## ordered Hf₀.₅Ti₀.₅N [No. 129]
SCAN results
density of states within about 0.2 eV of the Fermi energy: 0.381 states/eV per atom

## 4H-copper, (0001)-oriented surface, slab thickness = 10.5 Å
PBE+D3 results
density of states within about 0.2 eV of the Fermi energy: 0.342 states/eV per atom

## intermetallic PtGa, (001) thin film, thickness ~8 Å, In replacing the outermost Pt atoms
PBE results
remark: doubtful
density of states within about 0.2 eV of the Fermi energy: 0.367 states/eV per atom

## intermetallic Na₃In [No. 139], (100)-oriented surface, slab thickness = 7.3 Å
PBEsol results
remark: doubtful
density of states within about 0.2 eV of the Fermi energy: 0.553 states/eV per atom

## Co₂NiSi₆ (cobalt nickel silicide) [No. 71], (100)-oriented surface, slab thickness = 7.6 Å
PBEsol results
density of states within about 0.2 eV of the Fermi energy: 0.548 states/eV per atom

## CrMo3C2N2 [P-6m2], (11-20) surface, 4.2 Å film
PBEsol results
remark: doubtful
density of states within about 0.2 eV of the Fermi energy: 0.682 states/eV per atom

## L11 NiCu [R-3m], (11-20) surface, 6.2 Å film
RPBE results
density of states within about 0.2 eV of the Fermi energy: 1.025 states/eV per atom

## C54 TiGe2 [Fddd], (100) surface, 6.3 Å film
LDA results
density of states within about 0.2 eV of the Fermi energy: 0.909 states/eV per atom

## TaNb3N4 [Imm2]
PBE results
density of states within about 0.2 eV of the Fermi energy: 0.197 states/eV per atom

## lautite (CuAsS), (100)-oriented surface, slab thickness = 16.8 Å
LDA results
remark: doubtful
density of states within about 0.2 eV of the Fermi energy: 0.062 states/eV per atom

## 1T-TaS2 [P-3m1], sheet, 1 layer
LDA results
density of states within about 0.2 eV of the Fermi energy: 0.506 states/eV per atom

## PdBiSb (palladium bismuth antimonide) [No. 2], (100)-oriented surface, slab thickness = 8.0 Å
LDA results
density of states within about 0.2 eV of the Fermi energy: 0.512 states/eV per atom

## intermetallic MnCoPdNi [No. 25]
WC results
density of states within about 0.2 eV of the Fermi energy: 0.892 states/eV per atom
⟨vF⟩: 2.593 10⁵ m/s
near-EF spin polarization: -32.70 %
largest atomic spin magnetic moment: 3.236 Bohr magnetons

## FeMoSi₂ (iron molybdenum silicide) [No. 4], (001)-oriented surface, slab thickness = 4.7 Å
vdW-DF-C09 results
density of states within about 0.2 eV of the Fermi energy: 0.902 states/eV per atom
near-EF spin polarization: -32.81 %
largest atomic spin magnetic moment: 1.773 Bohr magnetons

## Fe₂AlB₂ (iron aluminum boride) [No. 65]
SCAN results
density of states within about 0.2 eV of the Fermi energy: 0.178 states/eV per atom
near-EF spin polarization: 33.29 %
largest atomic spin magnetic moment: 1.546 Bohr magnetons
expt.: ordered moment = 1 μB (orthorhombic AlFe2B2 type, powder, for Fe, magnetometry)

## WMoSb2 [P-6m2], (11-20) surface, 3.6 Å film
AM05 results
density of states within about 0.2 eV of the Fermi energy: 1.736 states/eV per atom